Computed values

- HOF (P212121): HSE06+D3 (remark: doubtful: two programs disagree under rVV10) lattice constant a 4.150 Å, cell parameter along the c axis 6.051 Å
- In2GaAsSb2 (P-4m2): r2SCAN lattice constant a 4.432 Å, cell parameter along the c axis 18.83 Å, theoretical density 5.548 g/cm3, mean nearest-neighbour (NN) spacing 2.683 Å, shortest Ga–neighbor distance in the first coordination shell 2.671 Å, longest Ga–neighbour distance in the first coordination sphere 2.679 Å
- SrLa2Se4 (Fd-3m): r2SCAN lattice constant a 12.65 Å, theoretical density 4.468 g/cm3, mean nearest-neighbour (NN) spacing 3.004 Å
- Mo2N (R-3m), P = 8 GPa: r2SCAN lattice constant a 2.857 Å, cell parameter along the c axis 14.86 Å, theoretical density 9.760 g/cm3, mean nearest-neighbour (NN) spacing 2.130 Å, shortest N–neighbor distance in the first coordination shell 2.130 Å, longest N–neighbour distance in the first coordination sphere 2.130 Å [observed: Mo2N (fcc, Fm-3m) at ambient pressure: density 9.46 g/cm³]
- In6P3AsSb2 (P3m1), under uniaxial strain of -1.5% in the [1-100] direction: r2SCAN lattice constant a 4.307 Å, cell parameter along the c axis 21.46 Å, theoretical density 5.243 g/cm3, mean nearest-neighbour (NN) spacing 2.608 Å, shortest In–neighbor distance in the first coordination shell 2.550 Å, longest In–neighbour distance in the first coordination sphere 2.829 Å
- SrAgSi3 (I4mm), -1.2% isotropic strain within the (110) plane: r2SCAN lattice constant a 4.387 Å, cell parameter along the c axis 10.13 Å, theoretical density 4.769 g/cm3, mean nearest-neighbour (NN) spacing 2.671 Å, shortest Ag–neighbor distance in the first coordination shell 2.535 Å, longest Ag–neighbour distance in the first coordination sphere 2.557 Å
- Ba2YAg5S6 (C2/m), +1% isotropic strain within the (010) plane: PBEsol lattice constant a 13.84 Å, cell parameter along the b axis 4.101 Å, cell parameter along the c axis 11.07 Å, theoretical density 5.806 g/cm3, mean nearest-neighbour (NN) spacing 2.602 Å, shortest S–neighbor distance in the first coordination shell 2.380 Å [observed: Ba2YAg5S6 (C2/m): a = 14.02, b = 4.18, c = 11.28 Å (295 K, Weissenberg X-ray photography, on the paper's own axes)]
- Ta3AlC2 MAX phase, under uniaxial strain of +0.5% in the [1-100] direction: r2SCAN lattice constant a 3.098 Å, cell parameter along the c axis 19.18 Å, theoretical density 12.41 g/cm3, mean nearest-neighbour (NN) spacing 2.302 Å, shortest C–neighbor distance in the first coordination shell 2.187 Å, longest C–neighbour distance in the first coordination sphere 2.216 Å [observed: unstrained Ta3AlC2 (MAX phase, P63/mmc): a = 3.09, c = 19.15 Å; unstrained Ta3AlC2 (P63/mmc): density 12.2 g/cm³ (theoretical density from lattice parameters)]
- ZrTiSe2Te2 (P2/m): rVV10 lattice constant a 6.507 Å, cell parameter along the b axis 3.802 Å, cell parameter along the c axis 6.601 Å, theoretical density 5.623 g/cm3, mean nearest-neighbour (NN) spacing 2.702 Å, β (conventional cell) 93.01 degrees
- LaZrCo2Si2 (P-3m1), -1% isotropic strain within the (0001) plane: r2SCAN lattice constant a 4.107 Å, cell parameter along the c axis 7.185 Å, theoretical density 6.396 g/cm3, mean nearest-neighbour (NN) spacing 2.566 Å, shortest Zr–neighbor distance in the first coordination shell 2.613 Å, longest Zr–neighbour distance in the first coordination sphere 2.804 Å
- CdZn3S3Te (P3m1), +1.5% uniaxial strain along [1-100]: HSE06 lattice constant a 4.084 Å, cell parameter along the c axis 13.24 Å, theoretical density 4.670 g/cm3, mean nearest-neighbour (NN) spacing 2.418 Å, shortest S–neighbor distance in the first coordination shell 2.333 Å, longest S–neighbour distance in the first coordination sphere 2.549 Å
- Ni6In2N (Fm-3m): r2SCAN lattice constant a 7.531 Å, theoretical density 9.265 g/cm3, mean nearest-neighbour (NN) spacing 2.063 Å
- TiSiC2 (R3m): r2SCAN lattice constant a 3.184 Å, cell parameter along the c axis 16.03 Å, theoretical density 3.540 g/cm3, mean nearest-neighbour (NN) spacing 1.930 Å, shortest Si–neighbor distance in the first coordination shell 1.897 Å, longest Si–neighbour distance in the first coordination sphere 1.927 Å
- antiperovskite Sc3BPb: PBEsol lattice constant a 4.631 Å, theoretical density 5.901 g/cm3, mean nearest-neighbour (NN) spacing 2.507 Å [observed: a = 4.622 Å (diffraction)]
- Ge4SSeTe2 (R3m), P = 1.5 GPa: r2SCAN lattice constant a 4.005 Å, cell parameter along the c axis 41.46 Å, theoretical density 5.680 g/cm3, mean nearest-neighbour (NN) spacing 2.692 Å, shortest Ge–neighbor distance in the first coordination shell 2.576 Å, longest Ge–neighbour distance in the first coordination sphere 3.192 Å
- NbW (Cmmm), P = 5 GPa: r2SCAN lattice constant a 3.196 Å, cell parameter along the b axis 4.527 Å, cell parameter along the c axis 4.540 Å, theoretical density 13.99 g/cm3, mean nearest-neighbour (NN) spacing 2.771 Å, shortest Nb–neighbor distance in the first coordination shell 2.771 Å